DFT results

[r²SCAN+U] SrMoF₆ (strontium molybdenum fluoride) (space group Fm3̄m, cubic): atomic volume = 21.0 Å³ per atom
[r²SCAN] Ra2AcBiO6 (space group C2/m): atomic volume = 18.3 Å³ per atom
[r²SCAN] Na-Hg-Tl-Bi compound Na₂HgTl₃Bi₂ (space group Cmmm, orthorhombic): atomic volume = 28.3 Å³ per atom
[r²SCAN] Li-Sr compound Li₁₇Sr₂ (space group P6/mmm, hexagonal): atomic volume = 25.3 Å³ per atom
[r²SCANh] Ca₂LaH₇ (calcium lanthanum hydride) (space group P3m1, trigonal): atomic volume = 12.5 Å³ per atom
[GGA-PBE] indium antimonate (space group P2/c, monoclinic): atomic volume = 12.6 Å³ per atom
[r²SCAN+rVV10] Mn₃Cr₂S₆ (manganese chromium sulfide) (space group C2/m, monoclinic): atomic volume = 17.2 Å³ per atom
[r²SCAN+rVV10] KSn₃As₃ (potassium tin arsenide) (space group Pnma, orthorhombic): atomic volume = 29.0 Å³ per atom
[r²SCAN] metaboric acid (space group Pna2₁, orthorhombic): atomic volume = 6.8 Å³ per atom [lab value: HBO2 (P21/c): volume 8.79 Å³/atom (183 K, diffraction)]
[rev-vdW-DF2] RuWN₂ (ruthenium tungsten nitride) (space group R3m, rhombohedral): atomic volume = 10.2 Å³ per atom
[r²SCAN+rVV10] Co₂PdTa₄Se₁₂ (cobalt palladium tantalum selenide) (space group C2/m, monoclinic): atomic volume = 21.4 Å³ per atom
[r²SCAN+U] CrMoO4 (space group I41md): atomic volume = 10.6 Å³ per atom
[r²SCAN] Li-Zr-Tc compound LiZr₂Tc (space group P4/mmm, tetragonal): atomic volume = 18.9 Å³ per atom
[r²SCAN+U+rVV10] MgNiO₂ (magnesium nickel oxide) (space group P4/mmm, tetragonal): atomic volume = 9.1 Å³ per atom
[GGA-PBE] BaZn(SeO3)2 (space group P-1): atomic volume = 22.5 Å³ per atom
[GGA-PBE] magnesium metavanadate (space group C2/m, monoclinic): atomic volume = 13.8 Å³ per atom
[GGA-PBE] Li₂Be₅H₁₂ (lithium beryllium hydride) (space group I4̄, tetragonal): atomic volume = 8.6 Å³ per atom
[r²SCAN+rVV10] HgPtSe₃ (mercury platinum selenide) (space group C2/m, monoclinic): atomic volume = 23.3 Å³ per atom
[r²SCAN] BaRuH₈ (barium ruthenium hydride) (space group Cmcm, orthorhombic): atomic volume = 10.8 Å³ per atom
[r²SCAN] AuBrF (space group Ibam, orthorhombic): atomic volume = 22.8 Å³ per atom
[r²SCAN] Gd-Ir-Pt compound GdIr₂Pt₃ (space group P6/mmm, hexagonal): atomic volume = 17.8 Å³ per atom
[GGA-PBE] delta-triphosphorus pentanitride: atomic volume = 7.9 Å³ per atom [lab value: P3N5 (Imm2): volume 9.25 Å³/atom (diffraction)]
[r²SCAN] LiZn₂AlS₄ (lithium zinc aluminum sulfide) (space group Pc, monoclinic): atomic volume = 19.6 Å³ per atom
[r²SCAN] Mn₂GeAs₃ (space group Cc, monoclinic): atomic volume = 23.7 Å³ per atom
[GGA-PBE] NiCoGeO4 (space group Imma): atomic volume = 10.4 Å³ per atom
[r²SCAN] Rb₂FeF₅ (rubidium iron fluoride) (space group P4/mmm, tetragonal): atomic volume = 19.1 Å³ per atom [lab value: Rb2FeF5 (Pnma): volume 16.48 Å³/atom (diffraction)]
[r²SCAN+rVV10] ordered In₀.₅Al₀.₅Sb (space group I4̄2d, tetragonal): atomic volume = 31.7 Å³ per atom
[HSEsol] Rb₂AgCl₃ (rubidium silver chloride) (space group Pnma, orthorhombic): atomic volume = 29.8 Å³ per atom
[r²SCAN] Ce-Ru-Al compound CeRu₅Al₄ (space group C2/m, monoclinic): atomic volume = 14.5 Å³ per atom
[r²SCAN] NaSbSe2 (space group R-3m): atomic volume = 25.8 Å³ per atom
[r²SCAN+rVV10] NaGeOsO₅ (space group C2/c, monoclinic): atomic volume = 11.9 Å³ per atom
[r²SCAN] CaGd₂TlN (calcium gadolinium thallium nitride) (space group P4/mmm, tetragonal): atomic volume = 23.1 Å³ per atom